DFT results

SrCaNI [R-3m], (11-20) surface, 9.6 Å film | DFT (PBEsol) | calculated direct band gap: 1.047 eV
monoclinic Cl2CsCu2I [P2_1/m] | GAM | calculated direct band gap: 2.162 eV
(110)-oriented tetragonal Al2PSb surface [I-42d], 6.2 Å thick film | DFT-LDA (remark: doubtful: the gap is so narrow that the bands may be crossed or inverted) | calculated direct band gap: 0.091 eV
SnGeSi4 [I-4m2], (100) surface, 6.0 Å film, hydrogen-capped | HSE06 hybrid DFT | calculated direct band gap: 1.704 eV | γ (relative to bulk and molecular H2): 0.158 J m⁻²
rhombohedral scandium iodide [R-3], 2D form, 1L | r2SCAN+D3(BJ) | calculated direct band gap: 2.643 eV
(100)-oriented tetragonal CdK2S4Sn surface [I-4], 14.5 Å thick film | HISS | calculated direct band gap: 3.352 eV
(10-10)-oriented rhombohedral Ba2FN surface [R-3m], 3.4 Å thick film | HSE03 (remark: doubtful: the gap is so narrow that the bands may be crossed or inverted) | calculated direct band gap: 0.690 eV
KLiCu2Cl4 [I222] | HISS | calculated direct band gap: 5.310 eV
trigonal AlCaHSi [P3m1] | AM05 (remark: doubtful: the gap is so narrow that the bands may be crossed or inverted) | calculated direct band gap: 0.992 eV
Mg3S2Se [Cc], (010) surface, 6.1 Å film | HISS | calculated direct band gap: 4.212 eV
(100)-oriented tetragonal CdCl2F2Rb2 surface [I4/mmm], 9.1 Å thick film | r2SCAN meta-GGA | calculated direct band gap: 4.517 eV
(100)-oriented monoclinic S5TeZn6 surface [C2], 5.8 Å thick film | HSE06 hybrid DFT | calculated direct band gap: 2.925 eV
Bi2Se2Te [R3m], sheet, 2 layers | HISS | calculated direct band gap: 1.011 eV; vs measured: bulk Bi2Se2Te (alloy, R-3m): band gap = 0.25 eV (ARPES at 10-80 K)
marcasite-type osmium ditelluride | HSE06 hybrid DFT | calculated direct band gap: 1.613 eV
(100)-oriented tetragonal CuOSeY surface [P4/nmm], 7.7 Å thick film | DFT (PBEsol) | calculated direct band gap: 1.083 eV; vs measured: bulk CuOSeY (tetragonal, P4/nmm): optical gap = 2.58 eV (powder, direct, diffuse reflection)
rhombohedral AlHRbSb [R3m] | DFT (PBEsol) | calculated direct band gap: 1.811 eV
(110)-oriented monoclinic Ba2O8Sn3 surface [C2/m], 5.7 Å thick film | HSE12 | calculated direct band gap: 4.170 eV
rutile MgF2 [P42/mnm], (110) surface, 13.1 Å film | HISS | calculated direct band gap: 9.476 eV; vs measured: bulk MgF2 (P42/mnm): band gap = 12.2 eV
(100)-oriented orthorhombic BGa2N3 surface [Imm2], 8.8 Å thick film | HSE06 hybrid DFT | calculated direct band gap: 3.445 eV
Hg2Zn3Se5 [Imm2], (100) surface, 8.2 Å film | HISS | calculated direct band gap: 2.388 eV
(100)-oriented tetragonal AuOY surface [P4/nmm], 9.5 Å thick film | r2SCAN meta-GGA | calculated direct band gap: 0.488 eV
Rb2NaAs [P63/mmc] | DFT (PBEsol) (remark: doubtful: the gap is so narrow that the bands may be crossed or inverted) | calculated direct band gap: 0.128 eV
(11-20)-oriented rhombohedral Cd4HgSTe4 surface [R3m], 6.8 Å thick film | r2SCAN meta-GGA | calculated direct band gap: 1.645 eV
InAl3Sb4 [R3m], (11-20) surface, 11.1 Å film | HSE06 hybrid DFT | calculated direct band gap: 1.474 eV